{"compound": "rhombohedral BiFeO3", "space_group": "R3c", "lab value": "volume = 12.46 Å³/atom (298 K, diffraction)", "method": "DFT (PBE)", "volume per atom [Å³ per atom]": 12.8}
{"compound": "monoclinic ordered In0.75Sc0.25N", "space_group": "Pm", "system": "on the lattice of In3AlN4", "method": "DFT (PBEsol)", "bulk modulus [GPa]": 189}
{"compound": "cubic Au", "space_group": "Fm-3m", "lab value": "bulk modulus = 171 GPa", "method": "revPBE", "bulk modulus [GPa]": 126}
{"compound": "hexagonal AlB5P6", "space_group": "P-62m", "method": "PBE+D4", "remark": "doubtful", "DOS within ~0.4 eV of EF [states/eV per atom]": 0.062}
{"compound": "monoclinic NbO4V", "space_group": "P2_1", "system": "spins ferromagnetic", "method": "DFT (PBE)", "cell length a [Å]": 5.591, "lattice constant b [Å]": 4.743, "cell length c [Å]": 5.603, "density [g/cm³]": 5.149, "mean nearest-neighbour distance [Å]": 1.979, "lattice parameter β (conventional cell) [deg]": 115.6}
{"compound": "TiCo2Al", "space_group": "P4/mmm", "system": "-0.8% uniaxial strain along [001]", "method": "DFT (PBEsol)", "cell length a [Å]": 2.938, "cell length c [Å]": 5.564, "density [g/cm³]": 6.663, "mean nearest-neighbour distance [Å]": 2.499, "shortest Ti–X distance (X in the first shell) [Å]": 2.497, "distance from Ti to its farthest first-shell neighbor [Å]": 2.938}
{"compound": "cubic CuI2P2Ru2", "space_group": "F-43m", "system": "+0.5% uniaxial strain along [111]", "method": "PET-MAD-S 1.6 (machine-learned potential)", "E_strain [meV atom⁻¹]": 0.153, "uniaxial tensile stress (negative in compression) [GPa]": 0.542}
{"compound": "tetragonal Cu3Mn5", "space_group": "I4/mmm", "method": "DFT (PBEsol)", "remark": "not the ground state; doubtful", "net magnetization [Bohr magnetons per atom]": 0.89}
{"compound": "cubic Cu2O", "space_group": "Pn-3m", "system": "+1.5% biaxial strain in the (001) plane", "method": "DFT (PBE)", "lowest optical phonon frequency at Γ (imaginary shown as negative) [cm⁻¹]": 64.19}
{"compound": "cubic FeMnPd6", "space_group": "Fm-3m", "system": "on the lattice of MnFeNi6", "method": "DFT (PBEsol)", "remark": "doubtful", "degree of spin polarisation around EF [%]": 4.25}
{"compound": "rhombohedral Bi2FeO6Ru", "space_group": "R3", "method": "PET-OMat-S (machine-learned potential)", "remark": "without LO-TO splitting", "highest-frequency Γ mode without LO–TO splitting [cm⁻¹]": 607}
{"compound": "Tl3Mg", "space_group": "P63/mmc", "method": "r2SCAN meta-GGA", "remark": "doubtful", "DOS within ~0.2 eV of EF [states/eV per atom]": 0.428}
{"compound": "orthorhombic GeSi3Sn2", "space_group": "Imm2", "system": "+2% uniaxial strain along [010], other dimensions held", "method": "DFT (PBEsol)", "mean nearest-neighbour distance [Å]": 2.512, "shortest Si–X distance (X in the first shell) [Å]": 2.423, "distance from Si to its farthest first-shell neighbor [Å]": 2.601}
{"compound": "B1 AgCl", "system": "-3% biaxial strain in the (110) plane", "lab value": "unstrained AgCl (Fm-3m): volume = 21.33 Å³/atom (diffraction)", "method": "vdW-DF", "volume per atom [Å³ per atom]": 23.7}
{"compound": "trigonal Al2In3N6Sc", "space_group": "P31m", "system": "-1.6% uniaxial strain along [11-20]", "method": "DFT (PBE)", "lowest optical phonon frequency at Γ (imaginary shown as negative) [cm⁻¹]": 128.2}
{"compound": "trigonal ordered HgS0.5Se0.25Te0.25", "space_group": "P3m1", "system": "P3m1 order with 30% unlike pairs", "method": "DFT (PBEsol)", "configurational energy relative to the ordered P3m1 structure containing 40% unlike pairs [meV atom⁻¹]": -0.072}
{"compound": "tetragonal GaNbO6Sr2", "space_group": "P4/mmm", "method": "MACE-MPA-0 (machine-learned potential)", "G_VRH [GPa]": 83.87, "Hill Young's modulus EH [GPa]": 211.4, "C11 [GPa]": 293.9, "C12 [GPa]": 87.00, "C13 [GPa]": 88.57, "C33 [GPa]": 217.9}
{"compound": "hexagonal Br2PPb2Rb", "space_group": "P-6m2", "system": "-2% biaxial strain in the (0001) plane", "method": "GW (G0W0 from PBE)", "computed direct gap Eg,dir [eV]": 0.822}
{"compound": "NiCo2Te4", "space_group": "Fd-3m", "method": "PET-OMat-S (machine-learned potential)", "bulk modulus [GPa]": 86}
{"compound": "monoclinic ordered Hf0.25Zr0.25Ti0.5Si", "space_group": "Pm", "system": "+1% biaxial strain in the (001) plane", "method": "DFT (PBEsol)", "DOS within ~0.2 eV of EF [states/eV per atom]": 0.296}
{"compound": "Fe2PtNi", "space_group": "Pmmm", "method": "DFT (PBEsol)", "cell length a [Å]": 2.609, "lattice constant b [Å]": 3.618, "cell length c [Å]": 5.148, "density [g/cm³]": 12.49, "mean nearest-neighbour distance [Å]": 2.480, "shortest Pt–X distance (X in the first shell) [Å]": 2.574}
{"compound": "rhombohedral AgBS2", "space_group": "R3m", "method": "DFT (PBE)", "formation enthalpy [eV/atom]": 0.04}
{"compound": "rhombohedral Ir3La", "space_group": "R-3m", "system": "at 16 GPa", "method": "DFT (PBEsol)", "volume per atom [Å³ per atom]": 17.0}
{"compound": "trigonal AlF6LiMg", "space_group": "P-31c", "method": "DFT (PBE)", "me* [mₑ]": 0.57}
{"compound": "tetragonal HfSe5W", "space_group": "I4mm", "system": "at 3 GPa", "method": "PET-OMat-S (machine-learned potential)", "volume per atom [Å³ per atom]": 37.5}
{"compound": "cubic ordered Mg0.75Cd0.25O", "space_group": "Pm-3m", "system": "+2% biaxial strain in the (110) plane", "method": "WC", "volume per atom [Å³ per atom]": 11.1}
{"compound": "Ba2PbHf3O9", "space_group": "P4/mmm", "system": "at 4 GPa", "method": "DFT-LDA", "computed direct gap Eg,dir [eV]": 3.418}
{"compound": "monoclinic ordered In0.375Ga0.5Al0.125As", "space_group": "Pm", "method": "DFT (PBE)", "density [g/cm³]": 5.028, "mean nearest-neighbour distance [Å]": 2.517, "cell length a [Å]": 7.251, "lattice constant b [Å]": 4.172, "cell length c [Å]": 13.85, "lattice parameter β (conventional cell) [deg]": 99.92}
{"compound": "B2 YZn", "method": "DFT (PBEsol)", "DOS within ~0.2 eV of EF [states/eV per atom]": 1.142, "Fermi-surface average of vF [10⁵ m/s]": 2.914, "intraband plasma frequency ωp (isotropic average) [eV]": 4.159, "orientation-averaged ρλ product [10⁻¹⁶ Ω m²]": 10.09}
{"compound": "wurtzite AlAs", "space_group": "P6_3mc", "lab value": "AlAs (zinc blende, F-43m): highest zone-centre phonon = 363 cm⁻¹ (Raman)", "method": "GFN1-xTB (tight binding)", "remark": "without LO-TO splitting", "highest-frequency Γ mode without LO–TO splitting [cm⁻¹]": 343}
{"compound": "hexagonal Ge3Sb4", "space_group": "P6_3/m", "method": "PET-MAD-S 1.6 (machine-learned potential)", "C44 [GPa]": 9.33, "Hill-averaged Poisson ratio": 0.354, "polycrystalline longitudinal elastic wave velocity vl [km s⁻¹]": 2.890, "speed of sound (shear waves, polycrystal) [km s⁻¹]": 1.373, "Debye temperature ΘD from the average sound velocity [K]": 141.9}
{"compound": "hexagonal MgNb2", "space_group": "P6_3/mmc", "method": "MACE-MPA-0 (machine-learned potential)", "volume per atom [Å³ per atom]": 18.3}